rMS-RPBEl run on Ga₂NAs (P3m1), -0.5% biaxial strain in the (0001) plane finished: mean atomic volume = 17.0 Å³ per atom
LDA run on Hg₃PbSe₄ (P4̄3m) finished: mean atomic volume = 30.2 Å³ per atom
LDA+SOC run on ZrZnCuIn (F4̄3m) finished: mean atomic volume = 16.2 Å³ per atom
r2SCAN+rVV10 run on Ge₃S₅Te (P31m) finished: mean atomic volume = 21.5 Å³ per atom
LDA run on CaMgSi₃ (Pmn2₁) finished: mean atomic volume = 21.8 Å³ per atom
HISS+SOC run on La₃SbBiAs (C2/c) finished: mean atomic volume = 33.6 Å³ per atom
PBEsol run on CaMg2As2 (P-3m1) finished: mean atomic volume = 22.9 Å³ per atom [measured: volume 23.26 Å³/atom (diffraction)]
PET-OMAD-S (machine-learned potential) run on InAlMo₂O₈ (P3̄m1), -0.5% biaxial strain in the (0001) plane finished: mean atomic volume = 16.0 Å³ per atom
MACE-MPA-0 (machine-learned potential) run on Cs₂Pd₂CoS₄ (Fmmm) finished: mean atomic volume = 27.6 Å³ per atom
MACE-MPA-0 (machine-learned potential) run on GdSnC (P4/nmm) finished: mean atomic volume = 21.3 Å³ per atom
PBEsol run on Fe₃RuSi₄ (Im3̄m) finished: mean atomic volume = 10.9 Å³ per atom
WC run on Ca2LaSc (P4mm) finished: mean atomic volume = 34.1 Å³ per atom
optB86b-vdW run on LaCoSn₅ (P4/mmm) finished: mean atomic volume = 23.9 Å³ per atom
SOGGA11 run on SrMo₂Si₂C (P4/mmm) finished: mean atomic volume = 16.9 Å³ per atom
r2SCAN run on Y₂Ag₂Se₃S (Cm), at 8 GPa finished: mean atomic volume = 22.0 Å³ per atom
r2SCAN run on LuInSe2 (R3m), +0.5% biaxial strain in the (0001) plane finished: mean atomic volume = 27.8 Å³ per atom